First-principles data

Task: estimate the TASK result for Ag2RaSiS4 in I222 (+3.6% shear strain between [010] and [001]).
Answer: theoretical smallest direct gap 2.949 eV

Q: What does GGA-PBEsol give for Si3As4 in P-43m (-3% uniaxial strain along [111])?
A: The volume is 20.8 Å³/atom.

Task: estimate the r2SCAN+rVV10 result for TiPt2Se5Te in P3m1.
Answer: elastic constant C33 23.17 GPa, elastic constant C44 16.55 GPa and Poisson's ratio (Hill average) 0.238

Task: estimate the HSE result for HgPbSe2 in Amm2.
Answer: density of states within about 0.2 eV of the Fermi level 0.162 states/eV per atom and mean Fermi velocity 5.326 10⁵ m/s

Q: What does OFR2 give for ScLiAlSn in Pmmm (on the lattice of ScAgAlSn)?
A: The density of states within about 0.2 eV of the Fermi level is 0.302 states/eV per atom and the mean Fermi velocity is 6.562 10⁵ m/s.

Task: estimate the r²SCAN result for NiAs-type magnesium telluride in P6_3/mmc.
Answer: volume 26.3 Å³/atom
Experiment gives MgTe (P63mc) a volume of 33.00 Å³/atom (diffraction).

Task: estimate the HSE06+D3(BJ) result for C12H6Se6 in C2/c (at 2 GPa) (remark: doubtful: the cell isn't fully relaxed).
Answer: theoretical smallest direct gap 1.604 eV

Task: estimate the PET-OMat-S (machine-learned potential) result for SnY2Te4 in Cm.
Answer: shear modulus (Hill average) 15.79 GPa, Young's modulus (Hill average) 40.16 GPa, Poisson's ratio (Hill average) 0.272, longitudinal speed of sound in a polycrystal 3.056 km/s, transverse speed of sound in a polycrystal 1.711 km/s and elastic Debye temperature 172.6 K

Q: What does r²SCAN give for YAg2NaCl6 in R3?
A: The mean electron effective mass is 0.45 m_e.

Q: What does r²SCAN give for Cu5Co3 in P4/mmm (remark: without LO-TO splitting)?
A: The highest zone-center phonon frequency is 269 cm-1.

Q: What does MACE-MPA-0 (machine-learned potential) give for CuCd5 in P4/mmm (remark: without LO-TO splitting)?
A: The highest zone-center phonon frequency is 139 cm-1.

Q: What does r²SCAN give for UAu2 in P6/mmm (remark: not the ground state; doubtful: it relaxed to a cell whose proportions differ from the given one's by over 8%; without LO-TO splitting)?
A: The highest zone-center phonon frequency is 146 cm-1.

Task: estimate the r²SCAN result for Cs2Rb2Mg4Sb3As in I4mm.
Answer: hole mass (harmonic mean over directions) 0.561 m_e, shear modulus (Hill average) 12.69 GPa, Young's modulus (Hill average) 31.53 GPa, elastic constant C11 52.66 GPa and elastic constant C12 6.57 GPa

Task: estimate the rMS-RPBEl result for BiHfCa2O6 in R3.
Answer: formation energy -2.40 eV/atom

Task: estimate the r2SCAN+D3(BJ) result for C8O4S2 in Pnnm.
Answer: hole mass (harmonic mean over directions) 1.394 m_e

Task: estimate the mBEEF result for LiCo2Zr2 in Immm (-3% uniaxial strain along [010]).
Answer: reflectance at 589 nm 56.08 %, refractive index at 589 nm 3.389, extinction coefficient at 589 nm 3.406, refractive index at 193 nm 0.833 and extinction coefficient at 193 nm 2.252

Q: What does MS2 give for SnFeBiSrO6 in R3 (on the lattice of SrBiFeTiO6)?
A: The largest spin moment on one atom is 0.972 μB.

Q: What does PET-MAD-S 1.6 (machine-learned potential) give for VAuS2 in R-3m (remark: without LO-TO splitting)?
A: The highest zone-center phonon frequency is 459 cm-1.

Q: What does r2SCAN+D3(BJ) give for Ba2KO6Br in Fm-3m?
A: The theoretical smallest direct gap is 2.183 eV.

Q: What does DD-r2SCANH give for GeH3Cl in Cmc21?
A: The theoretical band gap is 8.01 eV.

Q: What does PET-OMat-S (machine-learned potential) give for V2Si5C7 in R3m?
A: The volume is 10.8 Å³/atom.

Q: What does r²SCAN give for CaBaGeS4 in P2_1/m (-3% uniaxial strain along [100])?
A: The volume is 25.3 Å³/atom.

Q: What does MACE-MPA-0 (machine-learned potential) give for Cd2Ta3 in I4/mmm (remark: doubtful: it relaxed to a cell whose proportions differ from the given one's by over 8%)?
A: The bulk modulus is 97 GPa.

Task: estimate the HSE result for tetragonal perovskite potassium niobium oxide (-2% biaxial strain in the (110) plane).
Answer: lattice constant a 3.942 Å, lattice constant c 4.051 Å, density 4.752 g/cm³, mean distance to the nearest neighbour 2.075 Å, shortest distance from Nb to its first shell of neighbours 1.837 Å and longest distance from Nb to its first shell of neighbours 2.213 Å
When unstrained KNbO3 (perovskite type) is measured, the density is 4.62 g/cm³ (X-ray cell volume). When unstrained KNbO3 (tetragonal, P4mm) is measured, a = 3.997, c = 4.063 Å.